Simulation summary

Q: What does LDA give for L12 Pt3Mn in Pm-3m (spins ferromagnetic)?
A: The V/N is 14.2 Å³/atom.
In experiments on Pt3Mn (Pm-3m), the volume is 14.80 Å³/atom (diffraction).

Q: What does PET-OMAD-S (machine-learned potential) give for SiO2 in I41/amd?
A: The V/N is 8.6 Å³/atom.
Experimentally, SiO2 (P3121) has a volume of 12.58 Å³/atom (diffraction).

Q: What does LDA give for monoclinic SnGeSiO<sub>6</sub> in P2?
A: The V/N is 17.0 Å³/atom.

Q: What does MACE-MPA-0 (machine-learned potential) give for NaCoO2 in P-3m1?
A: The V/N is 10.0 Å³/atom.

Task: estimate the PBEsol result for monoclinic HfSnO<sub>4</sub> in P2<sub>1</sub>/c (uniaxially strained by +3% along [001]).
Answer: V/N 12.4 Å³/atom

Q: What does r2SCAN give for orthorhombic ordered Ga<sub>0.6</sub>Al<sub>0.4</sub>P<sub>0.6</sub>As<sub>0.4</sub> in Imm2?
A: The V/N is 21.3 Å³/atom.

Task: estimate the PBEsol result for rhombohedral YGa<sub>3</sub>B<sub>3</sub> in R3m.
Answer: V/N 16.8 Å³/atom

Q: What does SevenNet-0 (machine-learned potential) give for Cs6OCl4 in R-3c?
A: The V/N is 41.1 Å³/atom.
Experimentally, it has a volume of 38.18 Å³/atom (diffraction).

Q: What does r2SCAN give for trigonal TiWC in P3m1?
A: The V/N is 12.5 Å³/atom.

Q: What does r²SCAN+rVV10 give for WMo3S8 in Pmm2 (+2% biaxial strain in the (010) plane)?
A: The V/N is 18.7 Å³/atom.

Q: What does rev-vdW-DF2 give for orthorhombic Li<sub>5</sub>PS<sub>4</sub>Cl<sub>2</sub> in Amm2 (uniaxially strained by +1.5% along [010])?
A: The V/N is 18.6 Å³/atom.

Q: What does LAK give for cubic Pt in Fm-3m?
A: The V/N is 16.0 Å³/atom.
When Pt (Fm-3m) is measured, the volume is 15.08 Å³/atom (diffraction).